Computed values

GFN1-xTB (tight binding) predicts that GeSi3 in Pmn21 (remark: without LO-TO splitting) has a top optical phonon of 436 cm⁻¹. Measurements on Si0.75Ge0.25 (diamond-type random alloy, Fd-3m) find a highest zone-centre phonon of 502 cm⁻¹ (film, 300 K, Raman scattering).